Calculations on In5BP6 (Cm, #8) with PET-OMat-S (machine-learned potential) (remark: without LO-TO splitting) yield a top zone-centre optical mode of 552 cm^-1.
With LDA, we obtain for In3Ga (Cmmm) (at 4 GPa) a density of states within about 0.2 eV of the Fermi energy of 0.400 states/eV per atom.
Measurements on unstrained Mg (P63/mmc) find a volume of 23.24 Å³/atom (diffraction). With r2SCAN, we obtain for hexagonal close-packed magnesium metal ((10-10) biaxial strain, ε = +1.5%) a cell volume per atom of 22.8 Å3/atom.
With PBEsol, we obtain for CuNi2Co (C2/m, #12) a min. Ni–1NN distance of 2.446 angstrom and a longest Ni bond length in the first coordination shell of 2.506 angstrom.
Calculations on Cd6S3Se2Te (P4/mmm, #123) (under 8 GPa) with WC (remark: doubtful) yield a density of states within about 0.4 eV of the Fermi energy of 0.150 states/eV per atom.
Calculations on a free-standing 2D crystal of GaSe (gallium(II) selenide) (uniaxially strained in-plane by -1.5%, normal to a shortest lattice vector) with PBE+SOC yield a calculated VBM–CBM gap of 1.91 eV.
Calculations on NbTa5Sb2 (P-4m2, #115) ((001) biaxial strain, ε = -2%) with PBE yield a cell volume per atom of 18.1 Å3/atom.
When ZrO2 (P42/nmc) is measured, the Poisson's ratio is 0.31 (tetragonal, TZP ceramic). When ZrO2 (phase not stated) is measured, the longitudinal speed of sound is 7020 m/s (ceramic, sample density 5.70 g/cm3) and the transverse speed of sound is 3660 m/s (ceramic, sample density 5.70 g/cm3). Calculations on t-zirconium dioxide with PET-OMat-S (machine-learned potential) yield an elastic constant C44 of 18.53 GPa, a polycrystalline Poisson's ratio ν (Hill average) of 0.345, a longitudinal wave velocity of the polycrystalline aggregate of 6.465 km s⁻¹, a polycrystalline transverse sound velocity of 3.145 km s⁻¹ and an elastic-constant Debye temperature TD of 465.3 K.